Benchmark for Ir2S3 (Pbcn)

Cohesive energy: calculated: RPA, on the r²SCAN structure 4.98 eV/atom; diffusion Monte Carlo, on the r²SCAN structure 4.89 eV/atom; DFT (r2SCAN) 5.13 eV/atom; r²SCAN+rVV10 5.4 eV/atom | measured: 5.06 eV per atom
Formation energy: calculated: B3LYP -0.513 eV/atom; MS2 -0.316 eV/atom; vdW-DF3-opt2 -0.449 eV/atom; optB88-vdW -0.437 eV/atom; r²SCAN+rVV10 -0.517 eV/atom; PBE0 -0.603 eV/atom; DFT (PBEsol) -0.481 eV/atom; DFT (PBE) -0.372 eV/atom; revPBE+D3 -0.484 eV/atom; DFT-LDA -0.527 eV/atom; rVV10 -0.399 eV/atom; DFT (r2SCAN) -0.505 eV/atom; PET-OMAD-S+D3(BJ) (machine-learned potential) -0.593 eV/atom; hybrid DFT (HSE06) -0.579 eV/atom | measured: -234 kJ/mol, or -0.485 eV/atom (formation enthalpy); -240 kJ/mol, or -0.49 eV/atom (formation enthalpy, 298 K, thermochemical tables); -56 kcal/mol, or -0.486 eV/atom (formation enthalpy, 298 K)
Density: calculated: DFT (PBEsol) 10.33 g/cm³; r²SCAN+rVV10 10.19 g/cm³; DFT (r2SCAN) 10.1 g/cm³ | measured: 10.2 g/cm³ (orthorhombic, 298 K)